When Sr4SnP (P4/mmm) is calculated with HSE06 (remark: doubtful: it includes the strain energy of another functional's geometry), the ΔH_f is -0.76 eV atom⁻¹. We ran r2SCAN+SOC on TaRuRh2 intermetallic (Cmcm) (remark: doubtful: it includes the strain energy of another functional's geometry) and found that its energy relative to the composition-weighted average of TaRh3 and TaRu3 in their P63/mmc forms is -10.20 meV/atom. We ran HSE06 on a (110) film of Ta5Mo4Co (about 9 Å thick, with Ru for the outermost Co) and found that its calculated VBM–CBM gap is 0.00 eV. When a slab cut parallel to the (010) plane of TiCoAl4 intermetallic (thickness: approx. 10 Å, indexing: ordered cell) is calculated with LDA, the work function is 4.40 eV. When the (10-10) surface plane of Ca2Pd4InSn intermetallic (P-3m1) (3.9 Å thick layer) is calculated with r²SCAN (remark: doubtful), the average DOS within approximately ±0.2 eV of the Fermi level is 0.634 states/eV per atom. When neutral v_O (next to 5 Mg and 1 V) in magnesium vanadium zinc oxide (Mg6VZnO8) (P4/mmm) (32 atoms/cell) is calculated with PBEsol+DMFT, the maximum PM-phase persistent d-shell moment is 2.953 μ_B and the largest instantaneous d-shell magnetic moment is 3.051 μ_B. When rocksalt SrS (Fm-3m) is calculated with HSE06, the calculated VBM–CBM gap is 3.46 eV. Experiment gives it a band gap of 4.1 eV. We ran r²SCAN on Cd4HgSSe4 (Imm2) and found that its CBM effective mass is 0.08 m0. We ran rev-vdW-DF2 on the (001) surface plane of Pt4In intermetallic (Imma) (13.9 Å thick layer) and found that its average DOS within approximately ±0.2 eV of the Fermi level is 0.825 states/eV per atom. When neutral V_Ir in lithium iridium fluoride (LiIrF6) (R-3) (32 atoms/cell) is calculated with HSE06, the average DOS within approximately ±0.4 eV of the Fermi level is 0.090 states/eV per atom, the spin polarization around the Fermi energy is 14.02 %, the total spin magnetic moment of the cell is 1 μ_B and the maximum spin magnetic moment on a single atom is 1.107 μ_B. When the (010) surface plane of manganese aluminum boride (MnAlB) (C2/m) (5.8 Å thick layer) is calculated with GGA-PBEsol, the average DOS within approximately ±0.2 eV of the Fermi level is 0.625 states/eV per atom, the spin polarization around the Fermi energy is -29.36 % and the maximum spin magnetic moment on a single atom is 1.845 μ_B. We ran PET-MAD-S 1.6 (machine-learned potential) on titanium tin nitride (Ti2SnN) (R3m) and found that its c44 is 87.29 GPa, its VRH Poisson's ratio is 0.248, its longitudinal sound speed in the polycrystalline material is 6.057 km/s, its transverse sound velocity v_t of the polycrystalline aggregate is 3.505 km/s and its Debye temperature (elastic) is 476.6 K. We ran MACE-MPA-0 (machine-learned potential) on Ga_Si in cobalt palladium silicide (CoPdSi) (P4/nmm) (1 out of 8) and found that its ΔE_sub is 0.94 eV. We ran vdW-DF-cx on the (100) surface plane of RbClF (I4/mmm) (7.9 Å thick layer) and found that its EA is 3.14 eV. When neutral Ga_Sn in copper gallium tin selenide (CuGaSnSe4) (I-4) (35-atom cell, chemical potentials of the pure elements) is calculated with HSE06 (remark: doubtful: it includes the strain energy of another functional's geometry), the E_f is 0.18 eV. We ran HSE06 on Mg2Pd3Sn (C2/m) and found that its average DOS within approximately ±0.4 eV of the Fermi level is 0.292 states/eV per atom. When La2Ni (C2/m) is calculated with GGA-PBEsol, the a-axis length is 11.91 angstrom, the lattice constant b is 3.755 angstrom, the length of lattice vector c is 8.733 angstrom, the density is 7.197 g/cc, the mean NN distance is 2.724 angstrom and the cell angle beta (conventional cell) is 127.3 °. We ran HSE06 on Mn substituting for Rh in RhPd7 (Fm-3m) (1 in 4) (remark: doubtful) and found that its ΔE_sub is -4.53 eV. When the (001) surface of FeSi2 (P4/mmm) (20.4 Å film) is calculated with r2SCAN+rVV10, the work function is 5.64 eV. Measurements on FeSi2 (Cmce) find a work function of 4.7 eV (film, ultraviolet photoelectron spectroscopy). When neutral V_Se (next to 2 Cr, 1 Ga and 1 Zn) in zinc chromium gallium selenide (Zn2Cr3GaSe8) (R-3m) (28-atom cell, chemical potentials of the pure elements) is calculated with GGA-PBEsol (remark: not the ground state), the E_f is 2.80 eV. When neutral V_Ag in AgSn5 intermetallic (Fmmm) (24 atoms/cell) is calculated with HSE06, the average DOS within approximately ±0.4 eV of the Fermi level is 0.398 states/eV per atom. We ran optB88-vdW on W_Hf in tetragonal SrHfO3 (I4/mcm) (1 out of 6) (remark: doubtful: the moment doesn't fit the electron count, so bands are partly filled on this k-mesh) and found that its total spin magnetic moment of the cell is 1.875 μ_B and its maximum spin magnetic moment on a single atom is 1.346 μ_B. When MgLaPt intermetallic (P4/nmm) is calculated with HSE06, the calculated VBM–CBM gap is 0.00 eV. When neutral V_W (site 2 of 3) in NbW3S3Se5 (Cm) (24 atoms/cell) is calculated with HSE06+D3(BJ) (remark: doubtful: the cell, or its vacuum, may be too small for this result), the average DOS within approximately ±0.4 eV of the Fermi level is 0.049 states/eV per atom.